Computed values

We ran DFT (r2SCAN) on Hf1 O4 W1 (No. 123) and found that its electronic density of states near the Fermi level (within about 0.2 eV) is 0.646 states/eV per atom.
We ran GFN1-xTB (tight binding) on Ge7 Si1 (No. 8) (biaxially strained by +2% in the (010) plane) and found that its average volume per atom is 25 Å³/atom.
We ran DFT-PBE on Nb2 O8 Ta1 V1 (No. 35) (remark: not the ground state) and found that its theoretical E_g is 0.0 eV.
When TiRuNbN3 (P3m1) is calculated with DFT (r2SCAN), the average volume per atom is 10 Å³/atom.
We ran MACE-MPA-0 (machine-learned potential) on a 2D slab of Nb1 S4 V1 (-2% uniaxial strain along the shortest lattice vector) and found that its E(ε) − E(0) is 3.861 meV/atom and its uniaxial stress (tension positive) is -2.043 N/m.
When Al3 In2 N8 Y3 (No. 8) is calculated with PET-OMAD-S (machine-learned potential), the lowest q = 0 optical phonon frequency ν_opt (minus sign if imaginary) is 87.40 1/cm.
When O6 Pb1 Sr1 Zr2 (No. 25) (biaxially strained by -0.8% in the (010) plane) is calculated with hybrid DFT (HSE06), the theoretical smallest valence-to-conduction band gap at the same k-point is 4.876 eV.
We ran PBE+SOC on c-BAs and found that its theoretical E_g is 1.1 eV. In the lab, it shows a band gap of 1.83 eV (zincblende, single crystal, UV-Vis transmission).
We ran DFT-PBEsol on NaSb (P4/mmm) and found that its average volume per atom is 25 Å³/atom. In experiments on NaSb (P21/c), the volume is 29.80 Å³/atom (diffraction).
We ran DFT-PBEsol on Al2CS (R3m) (-2.4% biaxial strain in the (0001) plane) and found that its m_e* is 0.30 mₑ.
When K2 Mn1 S2 (No. 72) is calculated with MACE-MPA-0 (machine-learned potential) (remark: not the ground state), the average volume per atom is 28 Å³/atom. As measured, it has a volume of 27.06 Å³/atom (diffraction).
When MgSc7 (P-6m2) (+2.4% biaxial strain in the (0001) plane, other dimensions held) is calculated with LAK, the electronic density of states near the Fermi level (within about 0.2 eV) is 1.775 states/eV per atom.
When a 2D slab of Hf1 S1 Se3 Sn1 (in-plane ε_xx = ε_yy = +1.5%) is calculated with PET-OMat-S (machine-learned potential), the E(ε) − E(0) is 3.516 meV/atom and the average in-plane stress (tensile positive) is 0.829 N/m.
When Mg3 O8 Sn2 Zn1 (No. 166) (+1.6% [0001] uniaxial strain) is calculated with rigid-ion Morse (force field), the average volume per atom is 12 Å³/atom.
When wurtzite CdTe (P63mc) is calculated with PBE+D3(BJ) (remark: doubtful: it includes the strain energy of another functional's geometry), the formation energy per atom is -0.3 eV per atom. In the lab, CdTe (zincblende, F-43m) shows a formation enthalpy of -22.1 kcal/mol.
We ran DFT (LDA) on Al3 In1 N4 (No. 221) (-3% [110] uniaxial strain) and found that its average volume per atom is 9 Å³/atom.
When a 2D slab of Cl4 Hg1 Zn1 (in-plane uniaxial ε = +3%, ⊥ shortest lattice translation, other dimensions kept constant) is calculated with DFT-PBE, the electron affinity is 5.1 eV.
When Al1 As2 Ga1 (No. 156) (biaxially strained by +2% in the (0001) plane) is calculated with AM05, the E(ε) − E(0) is 8.479 meV/atom and the direction-averaged in-plane stress σ_ip (positive for tension) is 2.972 GPa.
We ran DFT-PBE on CaSrTi2O6 (P4/mmm) (on the lattice of PbSrTi2O6) and found that its mean nearest-neighbour distance is 2.131 Å and its Ca-site bond length averaged over the 12 nearest neighbours is 2.774 Å.
When In1 N4 Sc2 Y1 (No. 160) (biaxially strained by -1.2% in the (0001) plane) is calculated with DFT (r2SCAN), the direction-averaged hole mass m_h (harmonic mean) is 0.422 mₑ.
We ran PBE+D3(BJ) on Mo1 S1 Se3 Sn1 (No. 156) and found that its electronic density of states near the Fermi level (within about 0.2 eV) is 0.344 states/eV per atom.
We ran PET-MAD-S 1.6 (machine-learned potential) on Ba2 Cl4 I2 Mg1 (No. 139) (at 0.5 gigapascals) and found that its average volume per atom is 36 Å³/atom.
We ran DFT (r2SCAN) on Ge3 Nb1 Ta2 (No. 164) and found that its bulk elastic modulus is 158 GPa.
We ran DFT-PBEsol on Ge1 Hf1 O8 Si2 (No. 44) (at 10 gigapascals) and found that its average volume per atom is 9 Å³/atom.
We ran GFN1-xTB (tight binding) on Si (No. 221) and found that its average volume per atom is 17 Å³/atom. As measured, Si (Fd-3m) has a volume of 20.02 Å³/atom (298 K, diffraction).
We ran HSE06@PBE on Cl6 Cs1 Sn2 Tl1 (No. 123) and found that its theoretical E_g is 1.1 eV.
When In3Ga2AlN6 (P3m1) is calculated with PET-OMAD-S (machine-learned potential), the bulk elastic modulus is 152 GPa.
We ran DFT (LDA) on Mo1 S2 (No. 160) (at the lattice parameters of MoSe₂) and found that its direction-averaged hole mass m_h (harmonic mean) is 0.725 mₑ. Measurements on unstrained Mo1 S2 (2H, P63/mmc) find a hole mass of 0.8 m_e (in the basal plane, 20 K, ARPES).
When B4 Co1 Fe3 (No. 6) (biaxially strained by -1.5% in the (001) plane) is calculated with DFT-PBE, the electronic density of states near the Fermi level (within about 0.2 eV) is 0.647 states/eV per atom, the spin polarization near the Fermi level is -69.61 %, the maximum site-projected spin moment is 1.329 μB, the E(ε) − E(0) is 4.984 meV/atom and the direction-averaged in-plane stress σ_ip (positive for tension) is -6.969 GPa.
When Ag1 Fe1 O2 (No. 63) is calculated with HSE03, the magnetic moment per atom is 0.0 μB per atom.
When Hf1 Nb2 O8 Ti1 (No. 35) (-1.5% [001] uniaxial strain) is calculated with DFT-PBEsol, the longest Hf bond length in the first coordination shell is 2.081 Å and the average lateral strain is 0.487 %.
When Mg1 O2 Zn1 (No. 74) is calculated with DFT (r2SCAN), the formation energy per atom is -2.3 eV per atom.